Computed values

HSE06 predicts that Zr2PdSi2 (zirconium palladium silicide) in Immm (remark: doubtful: it includes the strain energy of another functional's geometry) has an E_f of -1.06 eV atom⁻¹. r²SCAN predicts that a neutral tellurium-site vacancy (V_Te) (next to 2 Mo and 1 W) in Mo3S4Te4W in Pmm2 (24 atoms per supercell, pure elements as reference) (remark: doubtful: it includes the strain energy of another functional's geometry) has an E_form of 2.58 eV. r²SCAN predicts that a neutral germanium-on-indium antisite (Ge_In) in GeIn2O6Zn in C2/m (supercell of 40 atoms) has a calculated maximum gap around the Fermi energy of 1.212 eV and a calculated HOMO-LUMO energy gap ΔEHL of 0.000 eV. r²SCAN+rVV10 predicts that the (110) surface of CrRh in P4/mmm (5.5 Å film) has a density of states N(E) averaged over approximately EF ± 0.2 eV of 1.271 states/eV per atom, a near-EF spin polarization of 50.16 % and a largest atomic spin magnetic moment of 3.669 μB. B3LYP predicts that ordered GaP0.5As0.5 in Pmc2_1 has a calculated energy gap of 2.17 eV. In the lab, GaP0.5As0.5 (alloy, F-43m) shows a band gap of 2.0 eV (300 K). GGA-PBEsol predicts that a molybdenum dopant on an antimony site (Mo_Sb) in Cu3SbSe4 in I-42m (1-in-4 replacement) (remark: doubtful: the average over energy may be far from the value at the Fermi level itself, and can even change the other way) has a density of states N(E) averaged over approximately EF ± 0.4 eV of 0.373 states/eV per atom. HSE06 gives a hafnium dopant on a zirconium site (Hf_Zr) in Mg-Zr-Rh-In compound MgZrRhIn in F-43m (1-in-16 replacement) a ΔE_sub of 0.28 eV. r²SCAN+SOC predicts that a gold dopant on an iridium site (Au_Ir) in Zr-Ir-Zn compound ZrIr2Zn in Fm-3m (1-in-16 replacement) has a density of states N(E) averaged over approximately EF ± 0.4 eV of 0.315 states/eV per atom. r²SCAN gives a (010)-oriented surface of Zr-Ti-Ir compound ZrTi4Ir in C2/m (6.7 Å thick film) a surface energy γ of 1.98 J m⁻². GGA-PBEsol predicts that a ruthenium dopant on a technetium site (Ru_Tc) in TcCl3 (technetium chloride) in R-3m (1-in-6 replacement) has a net μ_spin per cell of 1 μB and a largest atomic spin magnetic moment of 0.392 μB. WC predicts that a copper dopant on a palladium site (Cu_Pd) in PdPtNi2Ge2 (palladium platinum nickel germanide) in P4mm (1-in-4 replacement) has a density of states N(E) averaged over approximately EF ± 0.4 eV of 0.299 states/eV per atom. r²SCAN predicts that Al2S2Se in I4_1md has a hole effective mass (harmonic mean over directions) of 1.915 m₀, a VRH shear modulus G of 22.81 GPa, a polycrystalline Young's modulus (Hill) of 55.50 GPa, an elastic stiffness constant C11 of 79.82 GPa, an elastic stiffness constant C12 of 10.74 GPa and an elastic stiffness constant C13 of 14.76 GPa. DD-r²SCANH predicts that a sulfur dopant on an oxygen site (S_O) (site 4 of 4) in YScTa2O8 (yttrium scandium tantalum oxide) in C2 (1-in-16 replacement) has a calculated maximum gap around the Fermi energy of 4.901 eV and a calculated HOMO-LUMO energy gap ΔEHL of 4.901 eV. GGA-PBEsol predicts that a neutral magnesium-site vacancy (V_Mg) in Mg-Au-Ag-Al compound Mg2Au4AgAl in R-3m (supercell of 32 atoms) has a density of states N(E) averaged over approximately EF ± 0.4 eV of 0.255 states/eV per atom. r²SCAN gives a (110)-oriented surface of Hf-Mn-Pd compound Hf3Mn2Pd in P4/mmm (6.7 Å thick film) a calculated energy gap of 0.00 eV. r²SCAN+SOC gives a (101)-oriented surface of Nb-Ru-Al compound Nb2Ru3Al in P4/mmm (11.7 Å thick film) an E_vac − EF of 3.55 eV. mBEEF gives the (010) surface of K2HSBr in P21/m (7.2 Å film) a calculated lowest direct bandgap of 3.540 eV. SCAN+rVV10 gives Ag2HgS3SeSi(010) surface in Cm (7.9 Å thick film) (remark: doubtful: it includes the strain energy of another functional's geometry) a surface energy γ of 0.40 J m⁻². MACE-MPA-0 (machine-learned potential) predicts that SrBi2HfS6 (strontium bismuth hafnium sulfide) in R3 has an E_f of -1.04 eV atom⁻¹. rMS-RPBEl predicts that the neutral antimony self-interstitial (Sb_i) in Ba4Sb3 (barium antimonide) in I-43d (supercell of 28 atoms) has a density of states N(E) averaged over approximately EF ± 0.4 eV of 0.472 states/eV per atom. r²SCAN gives a (10-10)-oriented surface of La-Ir-Al compound LaIrAl in P-62m (18.3 Å thick film) a calculated energy gap of 0.00 eV. r²SCAN gives a gold dopant on a tin site (Au_Sn) in ilmenite-type CaO3Sn (doped with 25% gold) a net μ_spin per cell of 1 μB and a largest atomic spin magnetic moment of 0.349 μB. r²SCAN predicts that a germanium dopant on a bismuth site (Ge_Bi) in BBi2Pd6 in Fm-3m (1-in-8 replacement) has a density of states N(E) averaged over approximately EF ± 0.4 eV of 0.572 states/eV per atom. PBEsol+D3 predicts that an atomically thin sheet of Al3GaIn4S6Se2 (remark: doubtful) has an electron affinity χ of 4.17 eV. r²SCAN+rVV10 gives the Ti-Fe-Rh compound Ti4FeRh in P4/mmm a density of states N(E) averaged over approximately EF ± 0.2 eV of 0.754 states/eV per atom. r²SCAN predicts that a (100) film of BaAu2InSn (about 9 Å thick, with Pt for the outermost Au) (remark: doubtful) has a density of states N(E) averaged over approximately EF ± 0.2 eV of 0.631 states/eV per atom. HSEsol predicts that a sheet of RhTeCl in C2/m (3 layers) has a calculated energy gap of 1.75 eV. Experiment gives bulk RhTeCl (C2/m) a band gap of 0.7 eV (295 K, transmission EELS excitation onset). PET-OMat-S (machine-learned potential) gives a zinc dopant on a palladium site (Zn_Pd) (11-fold site) in Ca-Pd-Ga compound Ca2Pd6Ga in C2/m (1-in-24 replacement) a ΔE_sub of -0.19 eV. GGA-PBEsol gives Ta4Ir5Zn in P4/mmm a wavenumber of the lowest-lying optical phonon at the Brillouin zone centre (negative if imaginary) of 47.18 cm-1. r²SCAN predicts that a neutral tungsten-site vacancy (V_W) in TaW2MoSe8 (tantalum tungsten molybdenum selenide) in P-6m2 (36 atoms per supercell, pure elements as reference) (remark: doubtful: it includes the strain energy of another functional's geometry) has an E_form of 5.05 eV. HSE06 gives a strontium dopant on a lanthanum site (Sr_La) in BaLa2ZnS5 (barium lanthanum zinc sulfide) in I4/mcm (1-in-8 replacement) a calculated maximum gap around the Fermi energy of 2.464 eV and a calculated HOMO-LUMO energy gap ΔEHL of 0.000 eV. PET-OMat-S (machine-learned potential) predicts that Nb substituting for Sb (6-fold site) in YSb4Te7 in P-3m1 (1 in 12) (remark: doubtful: it includes the strain energy of another functional's geometry) has a ΔE_sub of 0.20 eV.